Calculated properties

Nb2S3Se (P3m1), neutral S vacancy (site 1 of 3), 24-atom cell, from the pure elements / PBE+D3(BJ) / E$_{f}$ 2.78 eV
Ag$_{3}$Cd (P6$_{3}$/mmc, #194) / DFT-PBEsol / E$_{f}$ -0.05 eV atom⁻¹
ordered Sn$_{0.5}$Ge$_{0.5}$Se$_{2}$ (C2/m, #12), freestanding sheet, 1L / DFT (LDA) / ionization potential (IP) 5.92 eV
rutile-type ruthenium dioxide / DFT (LDA) / D(E) averaged from about 0.2 eV below to about 0.2 eV above E$_{F}$ 0.609 states/eV per atom
CsCl-type MgPd(1 1 0) surface (Pm-3m, #221), d$_{slab}$ = 6.8 Å / DFT-PBE / surface formation energy 1.09 J m-2
ordered Ta$_{0.5}$Nb$_{0.5}$Ru (P4/mmm, #123), zirconium-on-tantalum substitution, sublattice concentration 1/8 / DFT-PBE / cell parameter a 3.076 Å / c 6.819 Å / average of the 8 shortest interatomic distances from the doping site 2.741 Å / per-atom volume change ΔV/V$_{0}$ 0.376 %
ordered In$_{0.5}$Al$_{0.5}$N (P3m1, #156), carbon-on-nitrogen substitution (next to 3 Al and 1 In), sublattice concentration 1/18 / LAK (remark: doubtful: it includes the strain energy of another functional's geometry) / energy of substitution 4.00 eV
Ti$_{3}$Ni$_{3}$Cd$_{2}$Si (Amm2, #38) / MACE-MPA-0 (machine-learned potential) / atomic volume 14.9 Å3/atom
ordered Hf$_{0.5}$Zr$_{0.5}$O$_{2}$ (P-4m2, #115), neutral lithium in an interstitial position, 24-atom supercell, referenced to the pure elements / DFT-PBEsol / E$_{f}$ 1.71 eV
Fe2AsCl (P4mm), sheet, 4 layers / rev-vdW-DF2 / average nearest-neighbour interatomic distance 2.425 Å / thickness between the outermost atoms 21.56 Å / average interlayer distance d 6.040 Å
ordered Ga$_{0.5}$Al$_{0.5}$BN$_{2}$ (P3m1, #156), mercury-on-gallium substitution, sublattice concentration 1/4 / DFT-PBE (remark: doubtful) / net spin magnetic moment per cell 1 μB / maximum local spin moment 0.308 μB
Cd10Hg2SeSTe10 (P1) / optB88-vdW / computed E$_{g}$ 0.21 eV
SnSiTe (P4/nmm, #129), freestanding sheet, 1L / rVV10 / average nearest-neighbour interatomic distance 2.956 Å / thickness between the outermost atoms 8.071 Å / cell parameter a 3.789 Å
zinc-blende gallium phosphide, selenium-on-phosphorus substitution, sublattice concentration 1/16 / DFT (LDA) / energy of substitution 0.78 eV
MgCu2-type NaAu$_{2}$ / DFT-PBE / D(E) averaged from about 0.4 eV below to about 0.4 eV above E$_{F}$ 0.255 states/eV per atom
bcc niobium, hafnium on a lattice site, sublattice concentration 1/32 / DFT-PBE / cell parameter a 3.314 Å / average of the 8 shortest interatomic distances from the doping site 2.926 Å / per-atom volume change ΔV/V$_{0}$ 0.625 %
TaW$_{3}$ (R-3m, #166) / PET-OMAD-S (machine-learned potential) (remark: without LO-TO splitting) / top zone-centre optical mode 209 cm-1
TaMoS4 (P-6m2), As substituting for S (next to 3 Mo), 1 in 36 / DFT (LDA) (remark: doubtful) / D(E) averaged from about 0.4 eV below to about 0.4 eV above E$_{F}$ 0.392 states/eV per atom
orthorhombic palladium monosilicide(0 1 0) surface, d$_{slab}$ = 5.2 Å / DFT-PBE / average nearest-neighbour interatomic distance 2.410 Å / vertical distance between the film's topmost and bottommost nuclei 3.151 Å / shortest interatomic distance 2.404 Å
NbP (P-6m2), neutral P vacancy, 36-atom cell, Nb-rich / MACE-MPA-0 (machine-learned potential) / E$_{f}$ 1.37 eV
ScGa$_{2}$AlO$_{6}$ (R3, #146) / PBE+rVV10L (remark: doubtful: it includes the strain energy of another functional's geometry) / E$_{f}$ -2.60 eV atom⁻¹
TaNbO5 (P21/m), (010) surface, 3.9 Å film / DFT (LDA) (remark: doubtful: it includes the strain energy of another functional's geometry) / surface formation energy 0.86 J m-2
MgZn4O5 (R3m), Mn substituting for Zn (site 4 of 4), 1 in 12 / DFT (LDA) / net spin magnetic moment per cell 4.938 μB / maximum local spin moment 4.600 μB
cadmium chloride (R-3m, #166), freestanding sheet, 3-layer slab / HSE06+D3(BJ) / ionization potential (IP) 8.92 eV
ordered Zr$_{0.5}$Ti$_{0.5}$O$_{2}$ (C2/m, #12) / B3LYP / computed E$_{g}$ 4.52 eV [experimental value: Zr0.5Ti0.5O2 (alloy, Pbcn): band gap 3.65 eV (diffuse reflectance at room temperature)]
chalcostibite copper antimony disulfide(1 0 0) surface, d$_{slab}$ = 6.0 Å / DFT-HSE06 (remark: doubtful: the step to a band edge, which was taken from another method's bands, may not hold here) / computed smallest direct gap 0.845 eV [experimental value: bulk CuSbS2 (Pnma): smallest direct gap 1.45 eV (powder, diffuse reflectance)]
beta-silicon nitride, neutral nitrogen vacancy defect (site 1 of 2), 28-atom supercell / PW91 (remark: doubtful) / net spin magnetic moment per cell 1 μB
SiO2 (P21), (100) surface, 4.4 Å film / DFT-PBEsol / electron affinity 2.82 eV [experimental value: SiO2 (amorphous): electron affinity 0.9 eV (300 K, approximate)]
M'-type yttrium tantalate / DFT-PBE (remark: doubtful: it includes the strain energy of another functional's geometry) / E$_{f}$ -3.31 eV atom⁻¹ [experimental value: formation enthalpy -2067 kJ/mol (M' monoclinic, powder, 298 K, oxide melt solution calorimetry with literature oxide enthalpies)]
rutile hafnium oxide(1 1 0) surface, d$_{slab}$ = 10.4 Å / revPBE / electron affinity 3.90 eV [experimental value: HfO2 (phase not stated): electron affinity 2.7 eV]
ordered Cs$_{0.5}$Na$_{0.5}$F(11-20) surface (R-3m, #166), d$_{slab}$ = 9.5 Å / vdW-DF-cx (remark: doubtful: it includes the strain energy of another functional's geometry) / surface formation energy 0.36 J m-2
In8TeSeS6 (Cm) / WC / harmonic mean of the directional hole effective masses 0.810 m_0